Computed values

With GLLB-SC, we obtain for matlockite (PbFCl) (P4/nmm) a mean electron effective mass of 0.52 m_e.
With DFT (PBEsol), we obtain for Cs2InAgCl6 double perovskite a density of 4.162 g/cm³, a mean distance to the nearest neighbour of 2.773 Å, a lattice constant a of 10.38 Å and a mean distance from the In site to its 6 nearest neighbours of 2.532 Å. Experiment gives it a = 10.481 Å (cubic double perovskite (elpasolite), powder XRD).
With SevenNet-l3i5 (machine-learned potential), we obtain for TaW3Si8 (Pmmm) a volume of 13.9 Å³/atom.
Calculations on ScGe2SbTe5 (P3m1) (-1% biaxial strain in the (0001) plane) with rev-vdW-DF2 yield a strain normal to the (0001) plane of 0.829 %.
With revTPSS, we obtain for RuO2 (P42/mnm) (-3.6% isotropic strain within the (001) plane) a density of states within about 0.2 eV of the Fermi level of 0.455 states/eV per atom.
With vdW-DF-cx, we obtain for HfVAlC (P-6m2) (P3m1 ordering, 0% unlike pairs) a density of states within about 0.4 eV of the Fermi level of 0.503 states/eV per atom.
Calculations on wurtzite GaP (P63mc) with PBEsol+D3(BJ) yield an elastic Debye temperature of 426.2 K. Experiment gives GaP (zincblende, F-43m) a Debye temperature of 445 K.
With r2SCAN meta-GGA, we obtain for Cd3Hg3Be5ZnS12 (P31m) a hole mass (harmonic mean over directions) of 0.479 m_e.
Calculations on TaSbO5 (I4mm) (at 7.5 GPa) with DFT (PBE) yield a volume of 17.9 Å³/atom.
With DFT (PBEsol), we obtain for rock-salt LiCl a volume of 16.2 Å³/atom. As measured, it has a volume of 17.00 Å³/atom (diffraction).
Calculations on MgZn3O4 (Cm) (+0.5% uniaxial deformation along [001]) with DFT (PBEsol) yield a volume of 11.9 Å³/atom.
With SCAN, we obtain for Cu2ZnSnSe4 (I-42m) (remark: doubtful: it includes the strain energy of another functional's geometry) a formation energy of -0.41 eV/atom. As measured, Cu2ZnSnSe4 (I-4) has a formation enthalpy of -391.91 kJ/mol (298 K, calorimetry from elements).
Calculations on a sheet of In3GaTe4 with DFT (PBE) yield a mean distance to the nearest neighbour of 2.767 Å, a height between the outermost atoms of 5.577 Å, a lattice constant a of 4.315 Å, a lattice constant b of 7.487 Å and a mean distance from the Te site to its 3 nearest neighbours of 2.842 Å.
With DFT (PBE), we obtain for TaW (R-3m) a formation energy of 0.39 eV/atom.
Calculations on GaAlO3 (R-3c) with PBE+D3 (remark: doubtful: it includes the strain energy of another functional's geometry) yield a formation energy of -2.36 eV/atom.
With MACE-MPA-0 (machine-learned potential), we obtain for Ba2SrTi3O9 (P3m1) (+1.5% isotropic strain within the (001) plane) (remark: doubtful: the cells may differ in a second way, such as a distortion that only some of them made, so their differences needn't come from the stated change) a volume of 13.4 Å³/atom.
With DFT-LDA, we obtain for CO2 (P42/mnm) a volume of 8.0 Å³/atom. As measured, CO2 (Pa-3) has a volume of 14.82 Å³/atom (150 K, diffraction).
With DFT (PBEsol), we obtain for Sr2TiSnO6 (Fm-3m) (+1% biaxial strain in the (001) plane) (remark: doubtful) a hole mass (harmonic mean over directions) of 1.102 m_e.
Calculations on zinc-blende CdS (F-43m) (+3% biaxial strain in the (001) plane, other dimensions held) with DFT (PBE) (remark: doubtful) yield a static dielectric constant of 11.5. Experimentally, unstrained CdS (wurtzite, P63mc) has a static permittivity of 9.12 (one of two listed values).
Calculations on Mo2Zr2C3N (R-3m) with DFT (PBEsol) yield a volume of 11.3 Å³/atom.
With MACE-MPA-0 (machine-learned potential), we obtain for Fe2O3 (R-3c) (-2% uniaxial deformation along [0001]) a volume of 10.8 Å³/atom. Experiment gives unstrained Fe2O3 (R-3c) a volume of 10.09 Å³/atom (diffraction).
Calculations on InGa3Se4 (P3m1) (-1.5% isotropic strain within the (0001) plane) with SevenNet-l3i5+D3(BJ) (machine-learned potential) yield a volume of 25.2 Å³/atom.
Calculations on AgBiO2 (C2/m) (+2.4% uniaxial deformation along [001]) with DFT (PBEsol) yield a longest distance from Ag to its first shell of neighbours of 2.041 Å and a mean transverse strain of -0.567 %.
Calculations on Ni3AgIn2 (I4mm) with r2SCAN meta-GGA (remark: doubtful: it includes the strain energy of another functional's geometry) yield a formation energy of 0.06 eV/atom.
Calculations on KSrHfBiO6 (F-43m) (+2.25% isotropic strain within the (001) plane) with vdW-DF-cx yield a volume of 15.0 Å³/atom.
Calculations on Re2HgGa (P4/mmm) with PET-OMat-S (machine-learned potential) yield a volume of 16.5 Å³/atom.
With DFT (PBE), we obtain for VTiNbO6 (Cm) (+3% biaxial strain in the (001) plane) a longest distance from O to its first shell of neighbours of 2.195 Å and a strain normal to the (001) plane of -3.449 %.
With HSE06 hybrid DFT, we obtain for BaSrTi2O6 (Pm) (+2.25% uniaxial strain along [010]) (remark: doubtful: the cells may differ in a second way, such as a distortion that only some of them made, so their differences needn't come from the stated change) a calculated smallest direct gap of 3.581 eV. In the lab, BaSrTi2O6 (alloy, Pm-3m) shows a smallest direct gap of 3.96 eV (film, optical transmittance).
Calculations on TiTaW2 (Cmm2) with EAM (force field) (remark: without LO-TO splitting) yield a highest zone-center phonon frequency of 254 cm-1.
Calculations on ZnBi (Pbca) (+1.6% biaxial strain in the (001) plane, other dimensions held) with DFT (PBEsol) yield a calculated band gap of 0.00 eV.
With DFT-LDA, we obtain for CdZnO2 (Pmc21) (uniaxial [100] strain of +1.5%, laterally clamped) a calculated band gap of 0.00 eV.
With DFT (PBEsol), we obtain for NaBrF (I4/mmm) a density of 3.533 g/cm³, a mean distance to the nearest neighbour of 2.292 Å, a lattice constant a of 3.501 Å, a lattice constant c of 18.69 Å and a mean distance from the Na site to its 5 nearest neighbours of 2.439 Å.